Computed values

compound & symmetry & case & theory & remark & result & expt. \\
\hline
N2 Si1 Zn1 & R$\bar{3}$m, rhombohedral & - & HSE06@PBE & - & calculated minimum direct band gap 4.275 eV & - \\
Ga7 N2 P3 Sb2 & R3m, rhombohedral & - & DFT-r2SCAN & - & DOS within ~0.4 eV of E$_{F}$ 0.081 states/eV per atom & - \\
beta-Sn & - & +1% uniaxial strain along [100] & DFT-HSE06 & - & DOS within ~0.2 eV of E$_{F}$ 0.416 states/eV per atom; mean Fermi velocity ⟨v$_{F}$⟩ 14.32 10⁵ m/s; E$_{strained}$ − E$_{unstrained}$ 0.751 meV atom⁻¹; uniaxial normal stress (compression negative) 0.658 GPa & - \\
As1 Au1 Cs2 & Cmcm, orthorhombic & +0.75% biaxial strain in the (001) plane & DFT (LDA) & doubtful: it relaxed to a cell whose proportions differ from the given one's by over 8% & E$_{strained}$ − E$_{unstrained}$ 0.654 meV atom⁻¹; mean in-plane stress (negative in compression) 0.426 GPa & - \\
Cu1 Ir1 W2 & Cmmm, orthorhombic & - & PET-MAD-S 1.6 (machine-learned potential) & - & Hill shear modulus 104.3 GPa; E$_{VRH}$ 276.9 GPa; isotropic Poisson ratio (VRH) 0.327; polycrystalline longitudinal elastic wave velocity v$_{l}$ 4.751 km s⁻¹; isotropic aggregate V$_{S}$ 2.408 km s⁻¹; Debye temperature (elastic) 330.4 K & - \\
9R-ZnS & R3m, rhombohedral & - & MACE-MPA-0 (machine-learned potential) & - & average volume per atom 20.2 Å3/atom & ZnS (P63mc): volume = 19.81 Å³/atom (diffraction) \\
Ga1 Mn1 V1 & I4mm, tetragonal & -1.5% uniaxial strain along [001] & DFT-HSE06 & - & DOS within ~0.2 eV of E$_{F}$ 0.563 states/eV per atom; mean Fermi velocity ⟨v$_{F}$⟩ 4.177 10⁵ m/s; E$_{strained}$ − E$_{unstrained}$ 1.805 meV atom⁻¹; uniaxial normal stress (compression negative) -3.174 GPa & - \\
α-TiPd & - & - & DFT-PBEsol & - & frequency of the lowest Γ-point optical mode (negative values denote imaginary frequencies) 77.30 cm-1 & - \\
Cs2Ca2AsBi & P4mm & - & DFT-r2SCAN & - & mass per unit volume 4.211 g/cm³; average nearest-neighbor distance ⟨d$_{NN}$⟩ 3.342 Å; a 5.346 Å; cell parameter along the c axis 8.692 Å; mean bond length between the Bi site and its 4 nearest neighbours 3.210 Å & - \\
Au1 Sn2 & R$\bar{3}$m, rhombohedral & +0.75% shear strain between [11-20] and [0001] & optB88-vdW & without LO-TO splitting & highest-frequency Γ mode without LO–TO splitting 96 cm-1 & - \\
Au1 In1 Sn1 & I4/mmm, tetragonal & - & DFT-r2SCAN & - & frequency of the lowest Γ-point optical mode (negative values denote imaginary frequencies) -29.95 cm-1 & - \\
Hg3S2Se & C2/c & - & TM & - & m$_{e}$* 0.34 m_0 & - \\
Fe2 Nb1 & I4/mmm, tetragonal & - & DFT-PBEsol & - & mass per unit volume 8.644 g/cm³; average nearest-neighbor distance ⟨d$_{NN}$⟩ 2.546 Å; a 3.033 Å; cell parameter along the c axis 8.544 Å; mean bond length between the Fe site and its 12 nearest neighbours 2.692 Å & - \\
Ba1 Cu2 Se2 Si1 Te2 & C2, monoclinic & - & DFT-HSE06 & - & average volume per atom 27.8 Å3/atom & - \\
Ge2 S5 Sb1 Sc1 & Cm, monoclinic & - & DFT-PBEsol & - & calculated minimum direct band gap 0.867 eV & - \\
Rb1 Rh1 S2 & P$\bar{3}$m1, trigonal & - & PBEsol+DMFT & - & largest long-lived d-shell local moment in the paramagnetic state 0.047 Bohr magnetons; maximum instantaneous local moment of a d shell 1.160 Bohr magnetons & - \\
Co1 Cu5 & P4/mmm, tetragonal & +0.75% uniaxial strain along [001] & DFT-PBEsol & - & DOS within ~0.2 eV of E$_{F}$ 0.589 states/eV per atom; spin polarization ratio near the Fermi energy -48.72 %; largest local magnetic moment (spin contribution) 1.617 Bohr magnetons; E$_{strained}$ − E$_{unstrained}$ 0.240 meV atom⁻¹; uniaxial normal stress (compression negative) 0.832 GPa & - \\
Ge1 Si7 & P3m1, trigonal & -1% biaxial strain in the (10-10) plane & DFT-r2SCAN & - & average volume per atom 20.1 Å3/atom & - \\
Mg2Zn3S4Te & R3m & +1.5% biaxial strain in the (0001) plane & DFT-r2SCAN & - & average volume per atom 23.1 Å3/atom & - \\
cubic Rb$_{2}$SiF$_{6}$ & - & - & DFT-r2SCAN & without LO-TO splitting & highest-frequency Γ mode without LO–TO splitting 733 cm-1 & highest zone-centre phonon = 732 cm⁻¹ (powder, infrared absorption in Nujol mull) \\
SrZnO2 & P3121 & - & DFT-r2SCAN & - & average volume per atom 15.2 Å3/atom & SrZnO2 (Pnma): volume = 13.90 Å³/atom (diffraction) \\
Ta3 Ti1 & P4/nmm, tetragonal & - & PET-MAD-S 1.6 (machine-learned potential) & - & average volume per atom 17.9 Å3/atom & - \\
Ga1 Ge1 La2 Si2 & P$\bar{6}$m2, hexagonal & on the lattice of La2GaAl2Ge & DFT-r2SCAN & - & (ρλ)_c 20.25 10⁻¹⁶ Ω m² & - \\
Br1 I1 Pb1 & R$\bar{3}$m, rhombohedral & at 1 GPa & rVV10 & - & frequency of the lowest Γ-point optical mode (negative values denote imaginary frequencies) 23.34 cm-1 & - \\